{"compound": "TiTa₂NbFe₈Sn₄", "space_group": "P4/mmm", "method": "r²SCAN", "formation energy per atom [eV per atom]": -0.05}
{"compound": "Gd₂SnO₄", "space_group": "P2₁/c", "method": "r2SCAN+rVV10", "largest local moment [Bohr magnetons]": 6.86, "saturation magnetic polarisation Js [T]": 0.00, "energy by which FM order is favored over the best competing order [meV per magnetic atom]": -4}
{"compound": "Ti8TaTlSi2C6", "space_group": "P-3m1", "system": "plane: (0 0 1), along: 1 0 0", "method": "r²SCAN", "(001)[100] ideal shear strength [GPa]": 5.7, "shear strain at peak stress [%]": 5}
{"compound": "NbCrCo2", "space_group": "P4/mmm", "method": "r²SCAN", "formation energy per atom [eV per atom]": 0.03}
{"compound": "YRhOsS₅", "space_group": "P6₃mc", "method": "r2SCAN+rVV10", "net magnetization [μB per atom]": 0.00}
{"compound": "AgRuO(PO₄)", "space_group": "P2₁2₁2₁", "method": "r2SCAN+rVV10", "mass density [g/cm3]": 5.74, "E_compound − E_competing phases [meV/atom]": -2, "cohesion energy [eV per atom]": 5.01}
{"compound": "SbO₂", "space_group": "I2₁2₁2₁", "method": "a learned potential, on a structure that the potential relaxed and DFT didn't", "MLIP-relaxed volume (no DFT relaxation) [Å³/atom]": 17.17, "E_f (MLIP energy and geometry, not DFT-relaxed) [eV per atom]": -1.265, "ML-potential decomposition energy (negative if stable, structure relaxed by the potential and not by DFT) [meV/atom]": 335, "experiment": "Sb2O4 (phase not stated): formation enthalpy = -895 kJ/mol (298 K); SbO2 (Pna21): volume = 12.81 Å³/atom (diffraction)"}
{"compound": "GaZrO4", "space_group": "P-1", "method": "r²SCAN", "formation energy per atom [eV per atom]": -2.64}